We ran GGA-PBEsol on ScPtNiSi2 (I4mm) and found that its atomic volume is 15.0 Å^3/atom.

We ran WC on cubic CoFe (Pm-3m, #221) and found that its atomic volume is 11.1 Å^3/atom. As measured, CoFe (Pm-3m) has a volume of 11.66 Å³/atom (diffraction).